Formula & Space group & System & Method & Result & observed \\
\hline
IrInO4 & P21/c & - & hybrid DFT (HSE06) & mean atomic volume 12 A^3/atom & - \\
CuIn$_{2}$AsTe$_{2}$ & I$\bar{4}$m2 & - & DFT (LDA) & heat of formation -0.2 eV atom⁻¹ & - \\
K$_{2}$PtF$_{4}$ & P4/mmm & - & MS2 & theoretical minimum direct band gap 1.857 eV & - \\
Sr4Ti3O10 & I4/mmm & -0.5% biaxial strain in the (001) plane & DFT (r2SCAN) & strain energy per atom 0.668 meV per atom; mean in-plane stress σ$_{∥}$ (positive = tensile) -1.714 GPa & - \\
CdHg2SSeTe & P2_1, No. 4 & - & PBE0-1/3 & theoretical E$_{g}$ 1.8 eV & - \\
CuScSiTe$_{4}$ & I$\bar{4}$ & - & DFT (PBEsol) & theoretical E$_{g}$ 0.7 eV & - \\
YVO$_{4}$ & I4$_{1}$/amd & - & hybrid DFT (HSE06) & theoretical minimum direct band gap 4.494 eV & band gap = 3.8 eV (zircon, single crystal, optical absorption and reflectance) \\
MgCdZn$_{2}$Te$_{4}$ & Amm2 & - & DD-RSH-CAM & theoretical minimum direct band gap 2.481 eV & - \\